DFT results

* rock-salt LiI: PET-MAD-S 1.6 (machine-learned potential) G_H 15.06 GPa, isotropic Young's modulus in the Voigt–Reuss–Hill (VRH) scheme 36.48 GPa, elastic tensor component C11 38.22 GPa, elastic tensor component C12 12.48 GPa, elastic tensor component C44 16.73 GPa, Poisson's ratio ν_H in the Hill approximation 0.211 [lab value: shear modulus = 10.89 GPa (NaCl structure, polycrystal, 298 K, Voigt-Reuss-Hill average of single-crystal constants, from single-crystal elastic constants), Young's modulus = 27.45 GPa (NaCl structure, polycrystal, 298 K, Voigt-Reuss-Hill average of single-crystal constants, from single-crystal elastic constants), C11 = 29.22 GPa (295 K, adiabatic constant), C12 = 14 GPa (NaCl type, 298 K, adiabatic), C44 = 13.5 GPa (rock salt, single crystal), Poisson's ratio = 0.261 (rock salt, single crystal, 295 K, Hill average of single-crystal constants, ultrasonic pulse)]
* Pd3Pt3GeSi2 (P-6): MACE-MPA-0 (machine-learned potential) G_H 45.36 GPa, isotropic Young's modulus in the Voigt–Reuss–Hill (VRH) scheme 125.8 GPa, elastic tensor component C11 250.7 GPa, elastic tensor component C12 170.1 GPa, elastic tensor component C13 156.0 GPa, elastic tensor component C33 206.7 GPa
* K₄ZnPAs (R3m): PET-OMAD-S (machine-learned potential) G_H 7.25 GPa, isotropic Young's modulus in the Voigt–Reuss–Hill (VRH) scheme 19.00 GPa, elastic tensor component C11 29.44 GPa, elastic tensor component C12 10.50 GPa, elastic tensor component C13 7.58 GPa, elastic tensor component C33 40.76 GPa
* K₂Ag₂SeTe (P4mm): DFT-PBEsol G_H 13.65 GPa, isotropic Young's modulus in the Voigt–Reuss–Hill (VRH) scheme 35.40 GPa, elastic tensor component C11 56.88 GPa, elastic tensor component C12 9.08 GPa, elastic tensor component C13 21.31 GPa
* FeAlNAs (P3m1): PET-OMat-S (machine-learned potential) (remark: not the ground state) G_H 20.55 GPa, isotropic Young's modulus in the Voigt–Reuss–Hill (VRH) scheme 56.60 GPa, elastic tensor component C11 87.80 GPa, elastic tensor component C12 65.69 GPa, elastic tensor component C13 63.23 GPa, elastic tensor component C33 149.2 GPa
* CuPt-ordered GaP₀.₅As₀.₅: GFN1-xTB (tight binding) G_H 34.34 GPa, isotropic Young's modulus in the Voigt–Reuss–Hill (VRH) scheme 87.17 GPa, elastic tensor component C11 115.0 GPa, elastic tensor component C12 41.28 GPa, elastic tensor component C13 33.22 GPa, elastic tensor component C33 121.1 GPa
* Zr₅C₂N₃ (R3̄m): PET-OMat-S (machine-learned potential) G_H 144.6 GPa, isotropic Young's modulus in the Voigt–Reuss–Hill (VRH) scheme 358.3 GPa, elastic tensor component C11 420.4 GPa, elastic tensor component C12 129.2 GPa, elastic tensor component C13 141.3 GPa, elastic tensor component C33 394.8 GPa
* Co₂NiCu (Cm): MACE-MPA-0 (machine-learned potential) G_H 89.68 GPa, isotropic Young's modulus in the Voigt–Reuss–Hill (VRH) scheme 232.1 GPa, Poisson's ratio ν_H in the Hill approximation 0.294, isotropic aggregate V_P 5.874 km s⁻¹, polycrystalline shear wave velocity 3.174 km s⁻¹, Debye temperature from elastic constants 471.4 K